Calculated properties

1T-HfS2 in P-3m1 / PET-OMAD-S+D3(BJ) (machine-learned potential) (remark: without LO-TO splitting) / highest phonon wavenumber at q = 0 (without LO–TO splitting): 337 cm-1; vs lab value: highest zone-centre phonon = 336 cm⁻¹ (single crystal, Raman scattering)
Al3 Zr2 in Fdd2 / PET-OMAD-S (machine-learned potential) / enthalpy of formation: -0.5 eV/atom; vs lab value: formation enthalpy = -270 kJ/mol (Knudsen effusion)
Ni1 Sn1 in P213 / AM05 / N(E) within ~0.2 eV of EF: 0.428 states/eV per atom
Ti2Cr in Cmcm / HSE06 / computed Eg: 0.0 eV
Ba2 Sn1 in I4/mmm / PBEsol+D3+SOC / N(E) within ~0.2 eV of EF: 0.983 states/eV per atom / Fermi-surface average of vF: 3.718 10⁵ m/s
P1 Ta1 Zr1 in P-62m / HSE06 / N(E) within ~0.2 eV of EF: 0.659 states/eV per atom
Al5 N2 P1 Sb2 in Cm / PBEsol / enthalpy of formation: -0.4 eV/atom
Al3 Ga1 Sc2 in R-3m / PBEsol / lowest zone-centre optic mode frequency (negative when imaginary): 111.4 cm-1 / phonon resistivity ρph perpendicular to c at room temperature: 20.39 μΩ cm / c-axis resistivity due to electron-phonon scattering at room temperature: 19.63 μΩ cm / electron-phonon interaction constant lambda: 0.270 / mean free path le of conduction electrons at room temperature: 7.669 nm
ZrSSe in P3m1, +3% biaxial strain in the (0001) plane / rev-vdW-DF2 / computed Eg: 0.7 eV; vs lab value: unstrained ZrSSe (alloy, P-3m1): band gap = 1.32 eV (optical absorption)
Pt5 Zn1 in Cmmm / PBEsol (remark: without LO-TO splitting) / highest phonon wavenumber at q = 0 (without LO–TO splitting): 196 cm-1
Ag1 Cu1 Pt2 in P4mm / r2SCAN / mean atomic volume: 15 Å^3/atom
Au4InPd7 in P-43m / PBEsol+DMFT / maximum long-time d-shell magnetic moment in the paramagnetic phase: 0.041 μ_B / largest instantaneous d-shell magnetic moment: 0.656 μ_B / mass enhancement m*/m: 1.052